Simulation summary

Compound & Space group & System & Functional & Remark & Result & experiment \\
\hline
monoclinic strontium tungsten oxide (SrWO$_4$) & P2$_1$/c & (1 2 0) facet & r²SCAN+rVV10 & - & surface formation energy 0.60 J/m² & - \\
Sc3ZrAs4 & P4/mmm & - & r²SCAN & - & calculated density 5.35 g/cc; signed distance to the hull of all other phases (positive above) 6 meV per atom; cohesive energy of the solid 5.19 eV per atom; density of states at the Fermi level 0.25 per eV per atom & - \\
trigonal GeSi$_3$ & P$\bar{3}$m1 & - & the study of doping limits (r²SCAN, against HSE06's band edges) & - & E$_F$ − E$_V$ at the p-type doping limit -1.69 eV; n-type dopability limit below the conduction-band minimum (CBM) -0.72 eV & - \\
orthorhombic Ge$_{11}$Si$_5$O$_{32}$ & Cmmm & - & r²SCAN & - & calculated density 5.68 g/cc; signed distance to the hull of all other phases (positive above) 61 meV per atom & - \\
Be6BN4 & R3m & (10-11) surface & r²SCAN & may be polar & surface formation energy 1.52 J/m² & - \\
BaHfF6 & R-3 & - & r²SCAN & - & modulus of rigidity (G) 26 GPa; Young modulus 64 GPa & - \\
monoclinic NiSi$_3$ & P2$_1$/m & (1 0 0) facet, spin polarization neglected & r²SCAN+rVV10 & - & work function 4.61 eV & - \\
CdHSF & Pmn21 & - & G0W0 with spin-orbit coupling & - & calculated energy gap 3.29 eV & - \\
orthorhombic samarium tantalum oxynitride (SmTaON$_2$) & P2$_1$2$_1$2$_1$ & - & HSE & 4f levels left out & calculated energy gap 2.36 eV & - \\
trigonal RhAuPb$_2$ & P$\bar{3}$m1 & - & r²SCAN & - & total magnetic moment per atom 0.00 μB/atom & - \\
SiSe2 & I-42d & - & HSE & - & cell volume per atom 83.1 Å3/atom & SiSe2 (Ibam): volume 28.28 Å³/atom (diffraction) \\
hexagonal KNbTe$_2$ & P6$_3$/mmc & - & HSE & - & calculated energy gap 0.97 eV & - \\
tetragonal KCu$_3$O$_4$ & P4/mmm & - & r²SCAN+U & - & bulk modulus K 61 GPa & - \\
GdIn7Se19S & P21 & (20-1) surface & r²SCAN+rVV10 & - & surface formation energy 0.14 J/m² & - \\
triclinic In$_{13}$CmSe$_{21}$ & P1 & - & r²SCAN+rVV10 & - & formation energy -0.75 eV per atom & - \\
tetragonal NaAlSiO$_4$ & I$\bar{4}$ & - & r²SCAN & - & cell volume per atom 13.2 Å3/atom & NaAlSiO4 (P32): volume 13.44 Å³/atom (300 K, diffraction) \\
CaMo3Se4 & P-1 & - & r²SCAN & - & formation energy -0.97 eV per atom & - \\
tetragonal CoFe$_4$Se$_4$ & I4/m & - & r²SCAN & - & largest atomic magnetic moment 3.10 μ_B; μ_0M_s 0.00 T; spin polarization ratio at the Fermi energy (absolute value) 0.00 %; min(E$_{non}$-FM) − E$_{FM}$ -27 meV per magnetic atom & - \\
monoclinic Sr$_2$ZrTiO$_6$ & P2$_1$/c & - & HSE & - & calculated minimum direct band gap 4.26 eV; calculated fundamental gap including spin–orbit effects 4.24 eV & - \\
orthorhombic copper metagermanate (CuGeO$_3$) & Pmma & - & HSE & - & calculated minimum direct band gap 4.18 eV; calculated density 4.64 g/cc; signed distance to the hull of all other phases (positive above) -34 meV per atom & density 5.1 g/cm³ (300 K); CuGeO3 (dehydrated dioptase type, R-3): band gap 3.47 eV (powder, 300 K, UV-VIS reflectance) \\
monoclinic Sc$_3$Pt$_7$Si$_4$ & C2/m & (1 1 2) facet & the study of adsorption in HSE06+D4 (starting from r²SCAN's structures) & - & HSE06+D4 adsorption energy of hydrogen -0.59 eV; HSE06+D4 adsorption energy of sulfur -1.93 eV; HSE06+D4 adsorption energy difference (H minus S) 1.34 eV & - \\
monoclinic Ti$_9$C$_6$Sb$_2$ & C2/m & - & r²SCAN & the magnetic order is undecided & min(E$_{non}$-FM) − E$_{FM}$ 1 meV per magnetic atom & - \\
hexagonal boron monophosphide (BP) & P6$_3$mc & - & HSE06 with spin-orbit coupling & - & offset of the lowest direct bandgap above the fundamental bandgap (HSE06 hybrid functional with spin–orbit interaction) 1.93 eV; SOC-induced band gap narrowing (HSE06) 0.02 eV & - \\
monoclinic Pb$_2$WO$_5$ & C2/m & - & r²SCAN & - & formation energy -1.87 eV per atom & - \\
tetragonal Ni$_2$Np$_7$O$_{16}$ & I4$_1$/amd & - & r²SCAN+U & - & cell volume per atom 12.8 Å3/atom & - \\
orthorhombic K$_4$ZnPdS$_4$ & Pccm & - & HSE & - & calculated energy gap 2.29 eV & - \\
HfGe8Si3Se24 & P1 & (100) surface, slab: large & the study of adsorption in HSE06 (starting from r²SCAN+rVV10's structures) & - & adsorption energy E$_{ads}$ of CO calculated with the HSE06 hybrid functional -0.65 eV & - \\
monoclinic Ba$_4$CuTi$_3$O$_{12}$ & C2/m & - & r²SCAN+U & - & bulk modulus K 137 GPa & - \\
RbTcO4 & Pbcn & (121) surface & r²SCAN+rVV10 & - & surface formation energy 0.25 J/m² & - \\
tetragonal Al$_4$GeSb$_2$Te & I$\bar{4}$2m & - & G0W0@r²SCAN (with r²SCAN's spin-orbit coupling added) & - & calculated G0W0+SOC direct band gap 1.65 eV; calculated difference between the direct and fundamental band gaps (G0W0+SOC) 0.00 eV & - \\
monoclinic Li$_2$Al$_2$SeS$_3$ & C2 & point defect V$_{Al}^{0}$, at the Al-rich extreme & r²SCAN & - & defect formation enthalpy ΔH$_f$ 6.44 eV & - \\
hexagonal Zr$_5$As$_4$ & P6$_3$/mcm & - & r²SCAN & - & total magnetic moment per atom 0.00 μB/atom & - \\